Simulation summary

formula  symmetry  case  functional  remark  volume [Å³ per atom]  experimental value
WSnPtS6  Cm, #8  -  BEEF-vdW  -  23.2  -
TiMoS2Te2  P3m1, #156  -  rVV10  -  23.1  -
Ga3AlP2Sb2  P3m1, #156  -  MACE-MPA-0 (machine-learned potential)  -  25.1  -
V2O5  P-1, #2  -  HISS  doubtful: it relaxed to a cell whose proportions differ from the given one's by over 8%  13.7  V2O5 (Pmmn): volume = 12.91 Å³/atom (diffraction)
BaAu3Ge  I4mm, #107  -  GGA-PBEsol  -  22.7  -
Cd4SnSe5  Imm2, #44  -  BEEF-vdW  -  32.3  -
SrCoSi  P4/nmm  -  TPSS  -  22.5  -
Hf2ZrTiO8  Cmm2, #35  -1.2% (001) biaxial strain  HSE  -  11.8  -
Rh2Ni3  Immm, #71  -  GGA-PBEsol  -  11.7  -
Hf2TaC2  R-3m, #166  -  r²SCAN  -  14.1  -
Ba2ZrTiN4  I-4  -  GGA-PBEsol  -  17.7  -
VNi2Pd  P4/mmm, #123  -  SCAN+rVV10  -  12.0  -
Pd3CuGa2  P4/mmm, #123  -  r²SCAN-L  -  14.3  -
ScAlN2  I41/amd, #141  -1.5% (110) biaxial strain  r²SCAN+rVV10  -  9.7  -
Sb2SSeTe  P21/m  -  r²SCAN+D3(BJ)  -  28.9  -
2H-TaS2  -  -3% (0001) biaxial strain  DFT-LDA  -  16.9  unstrained TaS2 (P63/mmc): volume = 19.18 Å³/atom (diffraction)